Calculated properties

Q: What does DFT (PBE) give for In₂GaSb₃ in I-4m2, tetragonal?
A: The unit-cell edge length a is 4.579 Å and the c-axis length is 19.66 Å.

Q: What does DFT (PBE) give for CoNi₃Ge₂Si₂ in Pm, monoclinic?
A: The unit-cell edge length a is 5.251 Å, the unit-cell parameter b is 3.366 Å, the c-axis length is 5.835 Å, the mass per unit volume is 7.028 g/cm^3, the ⟨dNN⟩ is 2.310 Å and the β (conventional cell) is 90.18 degrees.

Q: What does r²SCAN+D3(BJ) give for Cl substituting for Se (site 1 of 3) in nevskite (BiSe) in P-3m1 (1 in 18)?
A: The unit-cell edge length a is 4.241 Å, the c-axis length is 23.20 Å, the mean dopant–neighbour distance over the 3 closest atoms is 2.973 Å and the lattice volume change on a per-atom basis is 0.533 %.

Task: estimate the DFT (PBEsol) result for Sc2InN3 in C2/m.
Answer: unit-cell edge length a 13.98 Å, unit-cell parameter b 3.214 Å, c-axis length 6.377 Å, mass per unit volume 5.886 g/cm^3, ⟨dNN⟩ 2.228 Å and β (conventional cell) 103.7 degrees

Task: estimate the DFT (r2SCAN) result for sulfur incorporated on the nitrogen sublattice (site 5 of 5) in Ta₄W₂CN₅ in Pm, monoclinic (1 in 10).
Answer: unit-cell edge length a 5.319 Å, unit-cell parameter b 2.927 Å, c-axis length 9.084 Å, mean dopant–neighbour distance over the 5 closest atoms 2.371 Å and lattice volume change on a per-atom basis 3.939 %

Task: estimate the DFT (PBE) result for a 2D sheet of SnSTe.
Answer: unit-cell edge length a 3.894 Å, ⟨dNN⟩ 2.754 Å, thickness t measured between outermost atomic centres 3.320 Å and avg. distance from Te to its 3 NNs 2.942 Å

Q: What does DFT (PBEsol) give for carbon incorporated on the nitrogen sublattice (next to 3 Al and 1 Ga) in ordered Ga₀.₅Al₀.₅N in Pmn2₁, orthorhombic (1 in 16)?
A: The unit-cell edge length a is 3.168 Å, the unit-cell parameter b is 5.465 Å, the c-axis length is 5.093 Å, the mean dopant–neighbour distance over the 4 closest atoms is 1.969 Å and the lattice volume change on a per-atom basis is 1.029 %.

Q: What does DFT (PBEsol) give for selenium incorporated on the phosphorus sublattice in zinc blende GaP (1 in 16)?
A: The unit-cell edge length a is 5.455 Å, the mean dopant–neighbour distance over the 4 closest atoms is 2.522 Å and the lattice volume change on a per-atom basis is 1.107 %.

Q: What does DFT (PBEsol) give for Zn2HfGeO6 in R3?
A: The unit-cell edge length a is 5.138 Å and the c-axis length is 13.75 Å.

Task: estimate the DFT (PBEsol) result for tin incorporated on the indium sublattice (site 2 of 2) in In₂GaP₃ in P3m1, trigonal (1 in 8).
Answer: unit-cell edge length a 4.070 Å, c-axis length 9.952 Å, mean dopant–neighbour distance over the 4 closest atoms 2.538 Å and lattice volume change on a per-atom basis 0.855 %

Task: estimate the DFT (PBEsol) result for cadmium incorporated on the palladium sublattice in Ti₂PdZn in P4/mmm, tetragonal (under -1% of biaxial strain in the (001) plane, 1 in 8).
Answer: unit-cell edge length a 3.157 Å, c-axis length 6.098 Å, mean dopant–neighbour distance over the 14 closest atoms 2.890 Å and lattice volume change on a per-atom basis 0.990 %

Task: estimate the PBE+D3(BJ) result for β-InSe.
Answer: unit-cell edge length a 4.033 Å, c-axis length 16.78 Å, mass per unit volume 5.448 g/cm^3, ⟨dNN⟩ 2.661 Å and average interlayer distance d 8.388 Å
As measured, InSe (P63/mmc) has a = 4, c = 16.62 Å (powder, X-ray diffraction) and a density of 5.55 g/cm³ (hexagonal).

Q: What does DFT (PBEsol) give for Sc₂AlN₃ in Cmc2₁, orthorhombic?
A: The unit-cell edge length a is 10.64 Å, the unit-cell parameter b is 6.134 Å, the c-axis length is 4.439 Å, the mass per unit volume is 3.643 g/cm^3, the ⟨dNN⟩ is 1.964 Å and the separation of the closest pair of atoms is 1.885 Å.

Task: estimate the DFT (PBE) result for S substituting for O (4-fold site) in monoclinic ZrO2 in P21/c (1 in 16).
Answer: unit-cell edge length a 5.287 Å, unit-cell parameter b 5.287 Å, c-axis length 5.600 Å, mean dopant–neighbour distance over the 4 closest atoms 2.584 Å and lattice volume change on a per-atom basis 4.395 %

Q: What does r²SCAN+D3(BJ) give for WSSe in Cm, monoclinic?
A: The unit-cell edge length a is 27.32 Å, the unit-cell parameter b is 3.237 Å, the c-axis length is 6.678 Å, the mass per unit volume is 8.452 g/cm^3, the ⟨dNN⟩ is 2.450 Å and the β (conventional cell) is 101.1 degrees.

Task: estimate the DFT (PBEsol) result for ScGaSi2O7 in C2.
Answer: unit-cell edge length a 6.331 Å, unit-cell parameter b 8.307 Å, c-axis length 4.655 Å, mass per unit volume 3.923 g/cm^3, ⟨dNN⟩ 1.706 Å and avg. distance from Ga to its 6 NNs 2.004 Å

Task: estimate the DFT (PBEsol) result for copper incorporated on the zinc sublattice (site 2 of 2) in ordered Cd₀.₂₅Zn₀.₇₅O in Amm2, orthorhombic (8.33% Cu).
Answer: unit-cell edge length a 3.280 Å, unit-cell parameter b 7.846 Å, c-axis length 8.317 Å, mean dopant–neighbour distance over the 4 closest atoms 2.000 Å and lattice volume change on a per-atom basis 0.044 %

Q: What does DFT (PBE) give for arsenic incorporated on the silicon sublattice (site 3 of 4) in ordered Hf₀.₂₅Zr₀.₂₅Ti₀.₅Si in Pm, monoclinic (6.25% As)?
A: The unit-cell edge length a is 5.165 Å, the unit-cell parameter b is 3.732 Å, the c-axis length is 6.780 Å, the mean dopant–neighbour distance over the 9 closest atoms is 2.687 Å and the lattice volume change on a per-atom basis is 0.416 %.

Q: What does DFT (PBEsol) give for CuInAlO4 in R3m?
A: The unit-cell edge length a is 3.304 Å and the c-axis length is 24.72 Å.

Task: estimate the DFT (r2SCAN) result for Pt in Fm-3m, cubic.
Answer: unit-cell edge length a 3.940 Å, mass per unit volume 21.19 g/cm^3, ⟨dNN⟩ 2.786 Å and avg. distance from Pt to its 12 NNs 2.786 Å
Measurements on Pt (Fm-3m) find a = 3.92 Å (fcc) and a density of 21.5 g/cm³ (fc cubic, 293 K).

Task: estimate the DFT (r2SCAN) result for ordered Si₀.₇₅Ge₀.₂₅ in Imm2, orthorhombic.
Answer: unit-cell edge length a 3.867 Å, unit-cell parameter b 12.79 Å and c-axis length 6.692 Å

Task: estimate the DFT (PBEsol) result for strontium incorporated on the lanthanum sublattice in Ba₂LaNbO₆ in C2/m, monoclinic (1 in 4).
Answer: unit-cell edge length a 10.42 Å, unit-cell parameter b 6.039 Å, c-axis length 6.133 Å, mean dopant–neighbour distance over the 6 closest atoms 2.422 Å and lattice volume change on a per-atom basis 0.172 %

Q: What does DFT (PBEsol) give for NaLiNb2O6 in R3?
A: The unit-cell edge length a is 5.336 Å and the c-axis length is 13.81 Å.

Task: estimate the DFT (PBE) result for a sheet of SnSe2.
Answer: unit-cell edge length a 3.870 Å and thickness t measured between outermost atomic centres 3.192 Å

Q: What does rev-vdW-DF2 give for Ge₂Sc₂Se₅ in P-3m1, trigonal?
A: The unit-cell edge length a is 3.913 Å, the c-axis length is 15.93 Å, the mass per unit volume is 4.951 g/cm^3, the ⟨dNN⟩ is 2.718 Å and the average interlayer distance d is 15.93 Å.

Task: estimate the DFT (PBE) result for iron incorporated on the manganese sublattice in AlB2-type MnB₂ in P6/mmm, hexagonal (1 in 8).
Answer: unit-cell edge length a 2.990 Å, c-axis length 2.965 Å, mean dopant–neighbour distance over the 12 closest atoms 2.274 Å and lattice volume change on a per-atom basis -0.169 %

Q: What does DFT (r2SCAN) give for Zr₃Ti₂Si₃ in P6₃/mcm, hexagonal?
A: The unit-cell edge length a is 7.793 Å and the c-axis length is 5.329 Å.

Task: estimate the DFT (PBEsol) result for EuMg2Bi2 in P-3m1.
Answer: unit-cell edge length a 4.766 Å, c-axis length 7.643 Å, mass per unit volume 6.832 g/cm^3, ⟨dNN⟩ 2.997 Å and separation of the closest pair of atoms 2.918 Å
When it is measured, a = 4.772, c = 7.837 Å (173 K, diffraction).

Q: What does DFT (PBEsol) give for Ga in Cmce (remark: doubtful: the k-mesh, or the interpolation on it, may be too coarse)?
A: The unit-cell edge length a is 4.547 Å and the c-axis length is 4.476 Å.
In experiments on it, a = 4.52 Å (A11, 293 K, on the paper's own axes).

Q: What does DFT (PBEsol) give for indium incorporated on the tin sublattice (site 2 of 2) in Ag₃Cu₃Sn₂ in Pm, monoclinic (12.5% In)?
A: The unit-cell edge length a is 4.885 Å, the unit-cell parameter b is 4.444 Å, the c-axis length is 5.917 Å, the mean dopant–neighbour distance over the 12 closest atoms is 2.870 Å and the lattice volume change on a per-atom basis is -0.357 %.

Q: What does DFT (r2SCAN) give for antimony incorporated on the titanium sublattice in cubic perovskite SrTiO₃ (1 in 7)?
A: The unit-cell edge length a is 3.933 Å, the mean dopant–neighbour distance over the 6 closest atoms is 1.962 Å and the lattice volume change on a per-atom basis is 1.489 %.

Task: estimate the DFT (PBE) result for InAlBi2 in R-3m.
Answer: unit-cell edge length a 4.267 Å, c-axis length 22.27 Å, mass per unit volume 7.939 g/cm^3, ⟨dNN⟩ 3.021 Å and separation of the closest pair of atoms 2.952 Å